* CoBe5 (F-43m): PBEsol (remark: without LO-TO splitting) highest phonon wavenumber at q = 0 (without LO–TO splitting) 994 cm^-1
* rock-salt titanium monoboride: PET-OMAD-S (machine-learned potential) (remark: without LO-TO splitting) highest phonon wavenumber at q = 0 (without LO–TO splitting) 545 cm^-1
* rutile osmium(IV) oxide, at 2.5 GPa: PBE (remark: without LO-TO splitting) highest phonon wavenumber at q = 0 (without LO–TO splitting) 704 cm^-1; vs measured: OsO2 (P42/mnm) at ambient pressure: highest zone-centre phonon 725 cm⁻¹ (single crystal, 295 K, Raman)
* ZnSrAsF (P4/nmm): PBEsol (remark: without LO-TO splitting) highest phonon wavenumber at q = 0 (without LO–TO splitting) 293 cm^-1
* Li2O (Fm-3m): PBE+D3(BJ) (remark: without LO-TO splitting) highest phonon wavenumber at q = 0 (without LO–TO splitting) 571 cm^-1; vs measured: highest zone-centre phonon 520 cm⁻¹ (antifluorite, powder, Raman spectroscopy)
* AlB2-type MgB2 (P6/mmm): PET-OMAD-S (machine-learned potential) (remark: without LO-TO splitting) highest phonon wavenumber at q = 0 (without LO–TO splitting) 748 cm^-1
* zinc-blende aluminum monophosphide, under biaxial strain of +1.6% in the (110) plane, other dimensions fixed: PBEsol (remark: without LO-TO splitting) highest phonon wavenumber at q = 0 (without LO–TO splitting) 420 cm^-1; vs measured: unstrained AlP (F-43m): zone-centre TO phonon 54.6 meV (300 K)
* ZnSiN2 (R-3m): PBEsol (remark: without LO-TO splitting) highest phonon wavenumber at q = 0 (without LO–TO splitting) 725 cm^-1
* orthorhombic CaCl2 (Pnnm): PET-OMAD-S (machine-learned potential) (remark: without LO-TO splitting) highest phonon wavenumber at q = 0 (without LO–TO splitting) 246 cm^-1
* 2H-stannic sulfide, (0001)-plane biaxial strain: -1%: PBE+D3(BJ) (remark: without LO-TO splitting) highest phonon wavenumber at q = 0 (without LO–TO splitting) 340 cm^-1; vs measured: unstrained SnS2 (P-3m1): highest zone-centre phonon 339 cm⁻¹ (single crystal, room-temperature far-infrared reflectivity)
* RhO2 (rhodium(IV) oxide) (P4_2/mnm), with the lattice vectors of IrO2: LDA (remark: without LO-TO splitting) highest phonon wavenumber at q = 0 (without LO–TO splitting) 755 cm^-1
* ZnAg2Ge (F-43m): PET-OMat-S (machine-learned potential) (remark: without LO-TO splitting) highest phonon wavenumber at q = 0 (without LO–TO splitting) 121 cm^-1